## ordered Mg0.75Zn0.25Te0.875Se0.125 in Imm2, No. 44
DFT-PBEsol results
computed band gap: 0.5 eV

## rock-salt TaC in Fm-3m, +1.5% uniaxial strain along [111], other dimensions held
DFT-PBEsol results
computed band gap: 0.0 eV

## double perovskite LiSr2ReO6 in Fm-3m, No. 225, +3% uniaxial strain along [111]
PBE0 results
computed band gap: 3.8 eV

## ScTaCl8 in P2, No. 3
r²SCAN+rVV10 results
computed band gap: 2.3 eV

## cubic HfO2
HSE06@PBE results
computed band gap: 5.6 eV
measured: HfO2 (phase not stated): band gap = 5.8 eV

## wolframite-type ScNbO4
GW (G₀W₀@PBE) results
computed band gap: 5.2 eV
measured: optical gap = 4.8 eV (from a fit with excitons, not a Tauc plot, at room temperature, by diffuse reflectance, on a powder)

## Ir2Si3 in P-3m1, No. 164
LAK results
computed band gap: 0.0 eV

## ordered Ge2PBr0.5I0.5 in Cm, No. 8
DFT-PBEsol results
computed band gap: 0.0 eV

## MgSnGe2N4 in Cm, No. 8, at 5 GPa
DFT (LDA) results
computed band gap: 0.8 eV

## Ni4AgCuSn2 in Pm, No. 6
DFT-PBE results
computed band gap: 0.0 eV

## Ba3In2O6 in I4/mmm, No. 139
PBEsol0 results
computed band gap: 3.0 eV
measured: band gap = 2.8 eV (tetragonal, powder)

## ZrTaNb4N6 in C2/m, No. 12, +2% biaxial strain in the (100) plane
vdW-DF2 results
computed band gap: 0.0 eV

## Ba2SrTi3O9 in Pm, No. 6
PBEsol+U results
computed band gap: 2.5 eV

## alpha-LaB3O6
HSE06@PBE results
computed band gap: 8.0 eV

## Hf4Zr3N7 in R-3m, No. 166
DFT-PBEsol results
computed band gap: 0.0 eV

## rhombohedral BaTiO3 in R3m, No. 160, at 12 GPa
GW (G₀W₀@LDA) results
computed band gap: 3.5 eV
measured: BaTiO3 (P4mm) at ambient pressure: band gap = 3.23 eV